Computed values

Compound  Symmetry  Case  Theory  Remark  Result  measured
Cs₂AgRhCl₆  P3̄m1  biaxially strained by -2% in the (101̄0) plane  r2SCAN meta-GGA  without LO-TO splitting  maximum zone-center phonon frequency (no LO-TO splitting) 299 cm⁻¹  -
ordered CdSnS₁.₅Se₀.₅  Cm  -  DFT-LDA  doubtful: it includes the strain energy of another functional's geometry  formation energy -0.51 eV per atom  -
ordered In₀.₂₅Al₀.₇₅As₀.₅Sb₀.₅  R3m  -  DFT-LDA  -  formation energy -0.27 eV per atom  -
Ag₂Cu₃  R3̄m  -  r2SCAN meta-GGA  -  ρλ along the c-axis 13.07 10⁻¹⁶ Ω m²  -
N  P6₃/mmc  -  rev-vdW-DF2  -  computed bandgap energy 6.89 eV  N2 (Pa-3): optical gap = 8.5 eV (film, 6 K, VUV absorption)
HgRhNiIn  F4̄3m  -  HSE06 hybrid DFT  -  density of electronic states g(E) within roughly 0.2 eV on either side of the Fermi level 0.482 states/eV per atom; mean magnitude of the group velocity on the Fermi surface 5.871 10⁵ m/s; C11 113.0 GPa; C12 169.2 GPa; C44 67.63 GPa  -
GaPV₂O₈  C2/m  -  GGA-PBEsol  -  formation energy -1.99 eV per atom  -
PbSnTe₂  R3m  +2.4% axial strain along [11̄00] at fixed cross-section  optB88-vdW  -  computed minimum vertical band gap 1.083 eV  -
InAlTe2  I4/mcm  -  SG4  -  G_H 21.34 GPa; isotropic Young's modulus in the Voigt–Reuss–Hill (VRH) scheme 51.93 GPa; Hill-averaged Poisson ratio 0.217; v_L (polycrystal) 3.170 km/s; v_t (polycrystal) 1.906 km/s; Debye temperature derived from elastic moduli 206.5 K  -
RbTaO₃  Cmmm  -  HSE06 hybrid DFT  -  formation energy -2.67 eV per atom  -
BaLaH5  C2/c  -  DD-r2SCANH+SOC  -  computed minimum vertical band gap 3.951 eV  -
Cs₃Ag₂I  P4/mmm  -  SCAN0  -  computed minimum vertical band gap 2.169 eV  -
WZnAl₂  I4̄m2  at p = 15 GPa  PET-MAD-S 1.6 (machine-learned potential)  without LO-TO splitting  maximum zone-center phonon frequency (no LO-TO splitting) 404 cm⁻¹  -
ZrTe₂S  P2₁/m  -  r2SCAN+D3(BJ)  -  average volume per atom 26.7 A^3/atom  -
TlAlSSe  Pm  -  PET-MAD-S 1.6+D3(BJ) (machine-learned potential)  without LO-TO splitting  maximum zone-center phonon frequency (no LO-TO splitting) 443 cm⁻¹  -
F  Cmce  at p = 2 GPa  r2SCAN+D3(BJ)  -  computed bandgap energy 3.76 eV  -
Sc₂Ni₂Ga  Immm  -  r2SCAN meta-GGA  -  formation energy -0.63 eV per atom  -
Ga7N2P2As3  R3m  +1.5% biaxial strain in the (0001) plane  HSE06 hybrid DFT  -  computed bandgap energy 0.00 eV  -
Hf₂GaC  R3̄m  -  r2SCAN+rVV10  -  average volume per atom 16.0 A^3/atom  -
Ga₂AlTe₃  C2/m  +1.2% strain applied along the [010] axis  r2SCAN+D3(BJ)+SOC  -  computed minimum vertical band gap 1.478 eV  -
Cs₂MoBr₅  P4/mmm  -  SCAN  not the ground state  net magnetization 0.38 μ_B/atom  -
Mg₂Y₂HgAu₃  I4mm  -  HSE06 hybrid DFT  -  formation energy -0.67 eV per atom  -
RbNa5P2  P3m1  -  r2SCAN meta-GGA  without LO-TO splitting  maximum zone-center phonon frequency (no LO-TO splitting) 250 cm⁻¹  -
Ta₅Mo₃  Cmmm  -  AM05  -  density of electronic states g(E) within roughly 0.2 eV on either side of the Fermi level 0.846 states/eV per atom  -